Simulation summary

DFT-HSE06 run on NbScO4 (P-4m2) finished: calculated minimum direct energy gap = 3.366 eV; vs measured: NbScO4 (monoclinic wolframite-type, P2/c): band gap = 4.8 eV (powder, UV-vis diffuse reflectance)
DFT-PBE run on Sn3NbS8, two-dimensional structure finished: DOS near EF (about ±0.2 eV) = 0.363 states/eV per atom
WC run on MgZnO2 (P3m1), -0.75% biaxial strain in the (0001) plane finished: calculated minimum direct energy gap = 1.676 eV; vs measured: MgZnO2 (alloy, P63mc): band gap = 4.5 eV (film)
DFT (LDA) run on ordered TiRuAs0.5P0.5 (P-6), cell parameters taken from Hf2Ru2AsP finished: DOS near EF (about ±0.4 eV) = 0.734 states/eV per atom
SevenNet-0 (machine-learned potential) run on BaSi (Cmcm), (001) in-plane biaxial strain of +3% finished: volume = 33 A^3/atom; vs measured: unstrained BaSi (Cmcm): volume = 30.97 Å³/atom (diffraction)
r²SCAN+D3(BJ) run on 1T-TiTe2 (P-3m1), (0001) in-plane biaxial strain of -2.4% (remark: without LO-TO splitting) finished: ω_max(Γ) = 282 1/cm
DFT-r2SCAN run on TaNbAs2 (Imm2), +0.5% biaxial strain in the (001) plane finished: lowest optical phonon frequency at Γ (imaginary shown as negative) = 131.1 1/cm
DFT-PBE run on Ga10NiLu3 (Cm) finished: volume = 18 A^3/atom